Hf3ZrN4 (Pm-3m) by DFT (r2SCAN) -> net spin moment 0.0 μ_B/atom
LiWO2(AsO4) (Pna21) by DD-r2SCANH with spin-orbit coupling -> lowest direct band-to-band transition energy minus band gap in DD-r2SCANH 0.04 eV
Ni2MnGa (P4/mmm, no. 123) by DFT (r2SCAN) -> bulk modulus 167 GPa [observed: Ni2MnGa (Fm-3m): bulk modulus = 133 GPa]
BiSb3S6 (P21/m, no. 11) by hybrid DFT (HSE06) -> calculated direct band gap 1.82 eV, calculated fundamental gap including spin–orbit effects 1.54 eV
Fe15Ir (Pm-3m, no. 221), interstitial fluorine by DFT (r2SCAN) (remark: with a doubt in its output) -> interstitial fluorine binding energy 0.31 eV
Dy2InTe (P63/mmc, no. 194) by DFT (r2SCAN) -> cell volume per atom 30 Å³ per atom
InSn2Bi (I-42d, no. 122) by DFT (PBEsol) -> cell volume per atom 37 Å³ per atom
Rb4OI (Cmcm, no. 63) by r2SCAN+rVV10 -> cell volume per atom 43 Å³ per atom